First-principles data

Crystal  Space group  System  measured  Functional  Remark  Result
KLiSiF6  P312  -  -  r2SCAN  -  volume 13.5 Å3/atom
Li₃MoBr₆  R3m  -  -  r²SCAN+D4  -  E_form -1.30 eV atom⁻¹
orthorhombic ruthenium ditelluride  -  -  RuTe2 (Pa-3): formation enthalpy = -0.4184 eV/atom (powder, 298.15 K, Knudsen effusion mass spectrometry at 860-1030 K)  r²SCAN+rVV10  -  E_form -0.41 eV atom⁻¹
Ni₄BeAl₂Si  P1  no spin  -  r2SCAN  -  E_form -0.56 eV atom⁻¹
MnRuBr₆  P312  double counting: following, kelvin: 600  -  PBEsol+DMFT at 600 K, paramagnetic  -  PM-phase electronic gap within DMFT 0.0 eV; largest long-lived local moment along one axis in paramagnetic DMFT 4.8 μB; largest equal-time local moment ⟨m_z²⟩^(1/2) from dynamical mean-field theory (DMFT) 4.80 μB
PtCu₃Zn₄  I4/mmm  -  -  PBEsol, Reuss's bound at 300 K  -  B_R (300 K, PBEsol) 158 GPa
Zn₂Pt₃O₈  R3m  -  -  r2SCAN  -  ρ_calc 8.69 g/cm³; decomposition energy (negative if stable) 62 meV/atom; cohesive energy 4.17 eV atom⁻¹
Ni2PdSe3  P63/mcm  -  -  r2SCAN  -  ρ_calc 7.57 g/cm³; decomposition energy (negative if stable) 65 meV/atom; cohesive energy 3.79 eV atom⁻¹; DOS(E_F) 0.41 per eV per atom
sodium lanthanum titanate  Pmma  -  -  PBE  -  magnetic moment 0.00 μ_B/atom
LiMgN  F-43m  no spin  -  r2SCAN  -  volume 10.2 Å3/atom
CaMn(SeO3)2  Pc  -  -  r²SCAN+U  -  E_form -1.69 eV atom⁻¹
MnReO₄  P-1  -  -  r2SCAN  -  magnetic moment 0.00 μ_B/atom
InAlTe₂  I4/mcm  -  -  r2SCAN  -  volume 31.3 Å3/atom
Pb2SeF2  P-3m1  -  -  r²SCAN+rVV10  -  E_form -1.76 eV atom⁻¹
PtPb₂  Fm-3m  -  -  r²SCAN+rVV10  -  rigidity modulus 16 GPa; Young modulus 44 GPa
La2SiN3H  Immm  -  -  r2SCAN  -  volume 12.6 Å3/atom
Li4Fe3O8  P4132  -  -  r²SCAN+U  -  volume 9.3 Å3/atom
YFeB  P4/nmm  -  -  r²SCAN+rVV10  the magnetic order is undecided  maximum on-site magnetic moment 1.77 μB; μ_0M 0.40 T; Fermi-level spin polarization magnitude 34 %; E(lowest non-FM order) − E(FM) 0.0 meV per magnetic atom
CsVOS₂  C2/m  -  -  PBE  -  magnetic moment 0.00 μ_B/atom
CsNpO₄  Cmcm  no spin  -  PBE  -  volume 20.5 Å3/atom
half-Heusler TiFeSb  -  no spin  -  r²SCAN+rVV10  -  volume 16.9 Å3/atom
LiLu2NbO6  R3  -  -  HSE06  -  calculated min. direct gap 5.69 eV
CeNi₄Sn  F-43m  -  -  r2SCAN  -  E_form -0.33 eV atom⁻¹
Ti₂Fe₃Si  P6₃/mmc  no spin  Ti2Fe3Si (alloy, P63/mmc): formation enthalpy = -335.4 kJ/mol (isoperibolic calorimetry)  r2SCAN  -  E_form -0.21 eV atom⁻¹
LaRuCuGa3  P-6m2  -  -  r2SCAN  -  calculated band gap E_g 0.00 eV
U₂Re₂Os  Cmcm  -  -  r2SCAN  -  ρ_calc 19.80 g/cm³; cohesive energy 6.78 eV atom⁻¹; DOS(E_F) 0.779 per eV per atom
MgZrS₂  P6₃/mmc  -  -  PBE  -  magnetic moment 0.00 μ_B/atom
Ho3Au4Sb4  I-42m  -  -  r2SCAN  4f levels left out  calculated band gap E_g 0.00 eV
TlCuHg2O4  I4/m  -  -  rev-vdW-DF2  -  volume 17.1 Å3/atom
KCu₃O₂  P-3m1  -  -  HSE06  -  calculated min. direct gap 2.81 eV; ρ_calc 3.66 g/cm³; decomposition energy (negative if stable) 27 meV/atom
Bi(OH)F2  P212121  -  -  HSE06  -  calculated band gap E_g 5.30 eV
KMnIn2Cl5  P4/mmm  -  -  r²SCAN+rVV10  -  magnetic moment 0.00 μ_B/atom